Simulation summary

Compound  Space group  System  Theory  Remark  Result  measured
tetragonal In<sub>4</sub>IrSc<sub>5</sub>  P4/mmm  -  MACE-MPA-0 (machine-learned potential)  -  volume 21.5 Å³/atom  -
BaEu2Cu6Al3  C2/m  +2.4% biaxial strain in the (010) plane  HSE12s  -  magnetic moment 1.27 μB/atom  -
orthorhombic Pb<sub>5</sub>In<sub>7</sub>  Pmm2  -  DFT-PBEsol  without LO-TO splitting  highest zone-center phonon 96 cm-1  -
monoclinic Au<sub>6</sub>LiCoMn  Cm  -  r2SCAN+rVV10  -  calculated band gap 0.00 eV  -
monoclinic CoI<sub>3</sub>  C2/m  under uniaxial strain of +0.8% in the [010] direction  rev-vdW-DF2  -  energy relative to the unstrained cell 0.309 meV/atom; uniaxial stress, positive in tension 0.430 GPa  -
monoclinic Zn<sub>2</sub>K<sub>2</sub>Rb<sub>2</sub>SiGe  Cm  Cm ordering, 50% unlike pairs  DFT-HSE06  -  calculated band gap 0.82 eV  -
trigonal CuHfF<sub>6</sub>  P-3  -  MVS  -  magnetic moment 0.12 μB/atom  -
trigonal Ni<sub>3</sub>MoSi<sub>5</sub>  P3m1  -  DFT-HSE06  -  calculated band gap 0.00 eV  -
L12 PtFe<sub>3</sub>  Pm-3m  FM configuration  WC  -  magnetic moment 2.06 μB/atom  Fe0.75Pt0.25 (Pm-3m): saturation moment per atom = 2.15 μB
trigonal ZnHg<sub>2</sub>Te<sub>3</sub>  P-3m1  -  DFT (LDA)  -  volume 25.3 Å³/atom  -
trigonal MnHgSeTe  P3m1  in the HgZnSeTe lattice  SOGGA  -  calculated band gap 0.00 eV  -
BaBi2O4  R-3m  -  r2SCAN+D3(BJ)  -  elastic constant C13 29.02 GPa; elastic constant C33 60.73 GPa; elastic constant C44 2.31 GPa; Poisson's ratio (Hill average) 0.448  -
WSe3O12  C2  -1% uniaxial strain along [001]  DFT-r2SCAN  -  volume 9.7 Å³/atom  -
rhombohedral Lu<sub>2</sub>SiSe  R-3m  -  r2SCAN-L  -  density of states within about 0.2 eV of the Fermi level 0.162 states/eV per atom; mean Fermi velocity 5.289 10⁵ m/s  -
monoclinic Ti<sub>3</sub>ZrO<sub>8</sub>  Pm  under uniaxial strain of +2.4% in the [010] direction  DFT-r2SCAN  -  volume 12.3 Å³/atom  -
RhGa  P213  -  PBEsol+DMFT  -  largest lasting moment of a d shell in the paramagnet 0.064 μB; largest instantaneous moment of a d shell 1.180 μB; mass enhancement of the quasiparticles 1.107  -